{"compound": "Ag2PSe4", "space_group": "Cmcm", "method": "r2SCAN meta-GGA", "remark": "without LO-TO splitting", "highest Γ-point phonon frequency [cm^-1]": 455}
{"compound": "zircon GdO4V", "method": "PBEsol+U", "remark": "without LO-TO splitting", "highest Γ-point phonon frequency [cm^-1]": 888, "experiment": "highest zone-centre phonon 884 cm⁻¹ (Raman)"}
{"compound": "Co2O6Te", "space_group": "P4_2/mnm", "method": "r2SCAN+U", "remark": "without LO-TO splitting", "highest Γ-point phonon frequency [cm^-1]": 811}
{"compound": "CrO6Pd3", "space_group": "Cmmm", "method": "r2SCAN meta-GGA", "remark": "has imaginary modes; without LO-TO splitting", "highest Γ-point phonon frequency [cm^-1]": 714}
{"compound": "CrF6V", "space_group": "R-3", "method": "r2SCAN+U", "remark": "without LO-TO splitting", "highest Γ-point phonon frequency [cm^-1]": 620}
{"compound": "MnSO3·3H2O", "space_group": "P21/c", "method": "r2SCAN+U+rVV10", "remark": "without LO-TO splitting", "highest Γ-point phonon frequency [cm^-1]": 3460}
{"compound": "Li2Mn(SO4)2", "space_group": "P21/c", "method": "r2SCAN+U", "remark": "without LO-TO splitting", "highest Γ-point phonon frequency [cm^-1]": 1230, "experiment": "highest zone-centre phonon 1171 cm⁻¹ (powder, 295 K, infrared absorption in KBr disc)"}
{"compound": "SnSr5Te6", "space_group": "C2/m", "method": "r2SCAN+rVV10", "remark": "without LO-TO splitting", "highest Γ-point phonon frequency [cm^-1]": 147}
{"compound": "CaY2ZrN4", "space_group": "P2/m", "method": "r2SCAN meta-GGA", "remark": "has imaginary modes; without LO-TO splitting", "highest Γ-point phonon frequency [cm^-1]": 601}
{"compound": "K3Ge(OH)S3·H2O", "space_group": "P-1", "method": "r2SCAN meta-GGA", "remark": "without LO-TO splitting", "highest Γ-point phonon frequency [cm^-1]": 3348}
{"compound": "InMgMoO4", "space_group": "Imma", "method": "r2SCAN+U", "remark": "without LO-TO splitting", "highest Γ-point phonon frequency [cm^-1]": 607}
{"compound": "Ga2MgSe2Te2", "space_group": "C2", "method": "r2SCAN+rVV10", "remark": "without LO-TO splitting", "highest Γ-point phonon frequency [cm^-1]": 274}
{"compound": "rock-salt ZnO", "space_group": "Fm-3m", "method": "r2SCAN meta-GGA", "remark": "without LO-TO splitting", "highest Γ-point phonon frequency [cm^-1]": 240, "experiment": "ZnO (P63mc): highest zone-centre phonon 551.7 cm⁻¹ (single crystal, 10 K, inelastic neutron scattering)"}
{"compound": "F6PdZr", "space_group": "P-31c", "method": "r2SCAN meta-GGA", "remark": "without LO-TO splitting", "highest Γ-point phonon frequency [cm^-1]": 624}
{"compound": "C3NTa4", "space_group": "Pm-3m", "method": "r2SCAN meta-GGA", "remark": "has imaginary modes; without LO-TO splitting", "highest Γ-point phonon frequency [cm^-1]": 619}
{"compound": "Al2Cl8Sr", "space_group": "I4_1/acd", "method": "r2SCAN+rVV10", "remark": "has imaginary modes; without LO-TO splitting", "highest Γ-point phonon frequency [cm^-1]": 548}
{"compound": "O5SeSr2", "space_group": "I4mm", "method": "r2SCAN meta-GGA", "remark": "without LO-TO splitting", "highest Γ-point phonon frequency [cm^-1]": 857}
{"compound": "In2MgO6V", "space_group": "P1", "method": "r2SCAN+U", "remark": "without LO-TO splitting", "highest Γ-point phonon frequency [cm^-1]": 686}
{"compound": "type-VIII clathrate Si", "method": "r2SCAN meta-GGA", "remark": "without LO-TO splitting", "highest Γ-point phonon frequency [cm^-1]": 529, "experiment": "Si (diamond cubic, Fd-3m): highest zone-centre phonon 520 cm⁻¹ (single crystal, micro-Raman)"}
{"compound": "AgAlGeO4", "space_group": "I-4", "method": "r2SCAN meta-GGA", "remark": "without LO-TO splitting", "highest Γ-point phonon frequency [cm^-1]": 884}
{"compound": "Au4Mn", "space_group": "I4/m", "method": "r2SCAN meta-GGA", "remark": "without LO-TO splitting", "highest Γ-point phonon frequency [cm^-1]": 159}
{"compound": "F8La2Sr", "space_group": "Cm", "method": "r2SCAN meta-GGA", "remark": "without LO-TO splitting", "highest Γ-point phonon frequency [cm^-1]": 419}
{"compound": "S3Sb2", "space_group": "C2/m", "method": "r2SCAN+rVV10", "remark": "without LO-TO splitting", "highest Γ-point phonon frequency [cm^-1]": 340}
{"compound": "Sc4S3", "space_group": "Cmmm", "method": "r2SCAN meta-GGA", "remark": "without LO-TO splitting", "highest Γ-point phonon frequency [cm^-1]": 379}